Simulation summary

Ga5Al(BO3)6 in P-3 by r2SCAN => calculated band gap 5.19 eV
Pt2NiAl in I4/mmm by r2SCAN => E_hull (compound itself excluded from the hull) 25 meV/atom, DOS at EF 0.64 per eV per atom
Ba2AuI2 in R-3m by rev-vdW-DF2 => density ρ 5.37 g/cc, E_hull (compound itself excluded from the hull) 180 meV/atom, DOS at EF 0.70 per eV per atom
LaNiIn in P-62m, compare: structure by PBEsol => PBEsol equilibrium volume 21.53 Å3/atom, energy of formation ΔEf (GGA-PBEsol) -0.478 eV atom⁻¹
high-temperature LaIr2Si2 by r2SCAN => density ρ 10.93 g/cc, E_hull (compound itself excluded from the hull) 23 meV/atom, E_coh per atom 6.61 eV atom⁻¹, DOS at EF 0.54 per eV per atom
half-Heusler VRuSb, (110) facet by r2SCAN+rVV10 => ionization energy 4.48 eV
rock-salt CaO in Fm-3m by r2SCAN+rVV10 => density ρ 3.41 g/cc, E_hull (compound itself excluded from the hull) -976 meV/atom, E_coh per atom 5.81 eV atom⁻¹; vs observed: density = 3.4 g/cm³ (lime, cubic), cohesive energy = 5.5 eV per atom (from formation heats)
GeSiO4 in I41md by DD-r2SCANH with spin-orbit coupling => lowest direct band-to-band transition energy minus band gap in DD-r2SCANH 0.00 eV
Si: silicon with 1 C and 2 N added, and 1 Si removed, structure ec7232 by PBEsol => energy difference ΔE with respect to the starting configuration -1.62 eV
antifluorite dirhodium phosphide, (111) facet by r2SCAN+rVV10 => E_vac − EF 4.76 eV
crystal of GaAs with zinc doping of 10^18.45 per cm³, thermally annealed at 550 °C following 600 °C growth at anion share 0.6 under hydrogen at 10^−1 bar by r2SCAN (remark: an upper limit) => log₁₀(compensating charge density/cm⁻³) 12
2H-niobium diselenide by optB86b-vdW => volume 21.5 Å3/atom; vs observed: volume = 21.44 Å³/atom (diffraction)
rubidium aluminate (RbAlO2) in Fd-3m by r2SCAN => density ρ 3.71 g/cc, E_hull (compound itself excluded from the hull) 21 meV/atom, E_coh per atom 5.27 eV atom⁻¹
Be2InF7 in P21 by r2SCAN+rVV10 => heat of formation -3.22 eV atom⁻¹
LiMgInF6 in P312 by r2SCAN => volume 11.8 Å3/atom
Ga3InAs2Sb2 on InAs at −1.2% strain, cation first by PBEsol => magnitude of the barrier-layer strain εb 0.396 %